DFT results

ZnBaF4 in Cmc2_1 was studied in revPBE+D3, Reuss's bound, as under hydrostatic pressure, where its bulk modulus equals 51 GPa. YCu2 in Imma was studied in vdW-DF2, where its volume equals 19.8 A^3/atom. Experiment gives it a volume of 18.07 Å³/atom (diffraction). Within B3LYP, Reuss's bound, as under hydrostatic pressure, rutile GeO2 is found to have a bulk modulus of 220 GPa. When GeO2 (P42/mnm) is measured, the bulk modulus is 250 GPa (rutile type). Ta4AlC3 in P63/mmc was studied in r²SCAN, where its elastic stiffness coefficient c33 equals 444 GPa, its elastic stiffness coefficient c44 equals 144 GPa and its elastic stiffness coefficient c66 equals 175 GPa. InSb was studied in optB88-vdW, where its calculated electronic band gap equals 0.00 eV. In experiments on InSb (F-43m), the band gap is 0.23 eV (zinc blende, literature experimental data extrapolated to 0 K). Within GGA-PBE, tetragonal WSi2 in I4/mmm is found to have an E_f of -0.34 eV per atom. Experimentally, it has a formation enthalpy of -94.1 kJ/mol (298 K). scheelite WSrO4 in I4_1/a was studied in PBE0, where its ion-clamped dielectric constant equals 3.19. USi3 in Pm-3m was studied in GGA-PBEsol, where its lattice parameter along the a axis equals 3.984 Å. As measured, USi3 (Pm-3m) has a = 4.035 Å (Cu3Au type). Within r2SCAN+D3, CaAl2Si2O7(OH)2·H2O in Cmcm is found to have a calculated Eg (direct) of 6.15 eV. Within HSE, orthorhombic IrSi is found to have an E_f of -0.88 eV per atom. When it is measured, the formation enthalpy is -127.6 kJ/mol (powder, high-temperature mixing calorimetry). AlB2-type NbB2 was studied in GGA-PBEsol, where its E_f equals -0.79 eV per atom. Experiment gives NbB2 (P6/mmm) a formation enthalpy of -219 kJ/mol, or -0.7566 eV/atom (298 K, calorimetry). SnCoCu2S4 in I-42m was studied in rVV10 (remark: in its own antiferromagnetic order), where its net magnetic moment μ equals 0.00 μB/atom. Ti3GeC2 in P6_3/mmc was studied in HSEsol (remark: without LO-TO splitting), where its maximum zone-center phonon frequency (no LO-TO splitting) equals 713 cm^-1. When it is measured, the highest zone-centre phonon is 664 cm⁻¹ (highest Raman-active mode, A1g, Raman spectroscopy). Within PBE+D3, tetragonal PbTiO3 in P4mm is found to have a lattice parameter along the a axis of 3.866 Å and a cell parameter along the c axis of 4.372 Å. Experimentally, PbTiO3 (P4mm) has a = 3.904, c = 4.157 Å (295 K, experimental ambient value quoted from Joseph et al.). Within r2SCAN0, Ti2Na2As2O in I4/mmm is found to have a spin moment at the Ti site of 0.75 μ_B. natalyite (VNaSi2O6) was studied in GGA-PBEsol, where its lattice parameter along the a axis equals 9.720 Å, its lattice parameter b equals 8.713 Å, its cell parameter along the c axis equals 5.253 Å and its unit cell parameter beta equals 107.05 deg. In the lab, VNaSi2O6 (C2/c) shows a = 9.634, b = 8.741, c = 5.296 Å (on the paper's own axes).